First-principles data

Task: estimate the DFT (PBEsol) result for the (110) surface of rutile magnesium difluoride [No. 136] (6.5 Å film).
Answer: theoretical bandgap 6.0 eV
In the lab, bulk MgF2 (P42/mnm) shows a band gap of 12.4 eV (reflectance).

Q: What does r²SCAN+SOC give for the (110) surface of ordered Ti<sub>0.5</sub>Zr<sub>0.5</sub>N [No. 123] (6.6 Å film) (remark: doubtful: it includes the strain energy of another functional's geometry)?
A: The surface energy γ is 1.5 J/m2.

Task: estimate the MACE-MPA-0 (machine-learned potential) result for the neutral arsenic vacancy in AsSbSe<sub>3</sub> [No. 62] (40-atom cell, from the pure elements) (remark: doubtful: it includes the strain energy of another functional's geometry).
Answer: E<sub>form</sub> 1.2 eV

Task: estimate the rSCAN result for the (11-20) surface of BeZnO<sub>2</sub> [No. 156] (4.5 Å film) (remark: doubtful: it includes the strain energy of another functional's geometry).
Answer: surface energy γ 1.0 J/m2

Q: What does DFT (PBEsol) give for ordered Mo<sub>0.5</sub>W<sub>0.5</sub>Si<sub>2</sub> [No. 65]?
A: The cell parameter a is 4.522 angstrom, the b-axis lattice constant is 7.822 angstrom and the lattice parameter c is 4.524 angstrom.

Q: What does DFT (PBEsol) give for the (110) surface of ordered Ge<sub>0.25</sub>Si<sub>0.75</sub> [No. 63] (12.7 Å film, hydrogen-capped)?
A: The ionisation energy is 4.6 eV.

Task: estimate the DFT (PBE) result for a neutral Zn-on-Pd antisite (site 1 of 2) in Pd2Zn [Pnma] (24-atom cell).
Answer: mean density of states in a window of roughly ±0.4 eV centred on E<sub>F</sub> 0.354 states/eV per atom

Q: What does DFT (PBEsol) give for Ti<sub>2</sub>MoAl [No. 225]?
A: The volume is 16 Å³ per atom.

Q: What does mBJ give for ordered In<sub>0.5</sub>Ga<sub>0.5</sub>ScO<sub>3</sub> [No. 8] (remark: doubtful)?
A: The harmonic mean of the directional hole effective masses is 4.118 m₀.

Q: What does DFT (PBEsol) give for CsK3 [P4/mmm]?
A: The ΔH<sub>f</sub> is 0.0 eV atom⁻¹.

Q: What does PET-OMat-S (machine-learned potential) give for the (10-10) surface of hcp iridium [No. 194] (11.8 Å film)?
A: The surface energy γ is 2.2 J/m2.

Q: What does DFT (PBEsol) give for the (0001) surface of CdIn3 [P63/mmc] (8.1 Å film)?
A: The surface energy γ is 0.4 J/m2.